Simulation summary

PET-OMAD-S (machine-learned potential) predicts that delafossite CuInO2 (R-3m) (biaxially strained by +2.25% in the (0001) plane) (remark: without LO-TO splitting) has a highest optical phonon frequency at Γ of 643 1/cm. In experiments on unstrained CuInO2 (3-layer polytype, R-3m), the highest zone-centre phonon is 678 cm⁻¹ (powder, Raman).
PBEsol gives cubic BAs (F-43m) (-0.8% biaxial strain in the (001) plane) (remark: without LO-TO splitting) a highest optical phonon frequency at Γ of 703 1/cm. In the lab, unstrained BAs (zinc blende, F-43m) shows a highest zone-centre phonon of 698 cm⁻¹ (single crystal, 294 K, Raman spectroscopy).
PET-MAD-S 1.6 (machine-learned potential) gives Ir2PdPtSi4 (Pm) (remark: without LO-TO splitting) a highest optical phonon frequency at Γ of 420 1/cm.
Buckingham (force field) gives anatase O2Ti (remark: without LO-TO splitting) a highest optical phonon frequency at Γ of 825 1/cm. As measured, it has a highest zone-centre phonon of 639 cm⁻¹ (anatase, powder, Raman).
MACE-MPA-0 (machine-learned potential) gives HfMoN2 (P-6m2) (remark: doubtful: it relaxed to a cell whose proportions differ from the given one's by over 8%; without LO-TO splitting) a highest optical phonon frequency at Γ of 439 1/cm.
GFN1-xTB (tight binding) predicts that C2Ge2Si3Sn (Cm) (remark: without LO-TO splitting) has a highest optical phonon frequency at Γ of 763 1/cm.
SevenNet-0 (machine-learned potential) predicts that AuMn2Zn (P4/mmm) (remark: not the ground state; without LO-TO splitting) has a highest optical phonon frequency at Γ of 200 1/cm.
SevenNet-0 (machine-learned potential) gives BiCoInNi2 (P3m1) (remark: doubtful: it relaxed to a cell whose proportions differ from the given one's by over 8%; without LO-TO splitting) a highest optical phonon frequency at Γ of 203 1/cm.
PBEsol predicts that c-BP (biaxially strained by -1.5% in the (001) plane) (remark: without LO-TO splitting) has a highest optical phonon frequency at Γ of 829 1/cm. Experiment gives unstrained BP (zinc blende, F-43m) a highest zone-centre phonon of 794 cm⁻¹ (300 K, Raman scattering).
MACE-MPA-0+D3(BJ) (machine-learned potential) predicts that GeMgN2 (R3m) (remark: without LO-TO splitting) has a highest optical phonon frequency at Γ of 803 1/cm.
PBE predicts that orthorhombic tridymite (SiO2) (C2221) (remark: without LO-TO splitting) has a highest optical phonon frequency at Γ of 1215 1/cm. Measurements on SiO2 (rutile (stishovite), P42/mnm) find a highest zone-centre phonon of 967 cm⁻¹ (Raman scattering).
PET-OMAD-S (machine-learned potential) predicts that SnSi2C3 (P3m1) (remark: without LO-TO splitting) has a highest optical phonon frequency at Γ of 898 1/cm.
PBE predicts that BrCl2Na3 (P-6m2) (remark: without LO-TO splitting) has a highest optical phonon frequency at Γ of 233 1/cm.
r2SCAN gives AlAsIn2Sb2 (P3m1) (biaxially strained by +1% in the (0001) plane) (remark: without LO-TO splitting) a highest optical phonon frequency at Γ of 316 1/cm.
SevenNet-l3i5 (machine-learned potential) predicts that LaO3Y (P3m1) (remark: without LO-TO splitting) has a highest optical phonon frequency at Γ of 475 1/cm.
MACE-MPA-0 (machine-learned potential) gives Al5IrNi2Ru2 (P4mm) (remark: without LO-TO splitting) a highest optical phonon frequency at Γ of 373 1/cm.
PBEsol predicts that H4K4NiPt (P4/mmm) (remark: without LO-TO splitting) has a highest optical phonon frequency at Γ of 1990 1/cm.
PET-OMat-S (machine-learned potential) predicts that AlN (+1.6% strain applied along the [0001] axis) (remark: without LO-TO splitting) has a highest optical phonon frequency at Γ of 693 1/cm. Experiment gives AlN (F-43m) a highest zone-centre phonon of 646 cm⁻¹ (film, infrared spectroscopic ellipsometry).
PBEsol predicts that Al2As5In3 (Imm2) (remark: without LO-TO splitting) has a highest optical phonon frequency at Γ of 342 1/cm.
PBE+D3(BJ) gives wurtzite GaSb (P63mc) (remark: without LO-TO splitting) a highest optical phonon frequency at Γ of 228 1/cm. Measurements on GaSb (zinc blende, F-43m) find a highest zone-centre phonon of 225.6 cm⁻¹ (Raman scattering).
PBE+D3(BJ) gives SeTeW (R3m) (remark: without LO-TO splitting) a highest optical phonon frequency at Γ of 278 1/cm.
PBEsol gives BrI5SiTl2 (I4mm) (fixed Cs2SiBrI5 cell) (remark: without LO-TO splitting) a highest optical phonon frequency at Γ of 329 1/cm.
SevenNet-0 (machine-learned potential) gives GaSbSrZr (Amm2) (remark: doubtful: it relaxed to a cell whose proportions differ from the given one's by over 8%; without LO-TO splitting) a highest optical phonon frequency at Γ of 200 1/cm.
PBE gives AlGa2N3 (P3m1) (remark: without LO-TO splitting) a highest optical phonon frequency at Γ of 728 1/cm.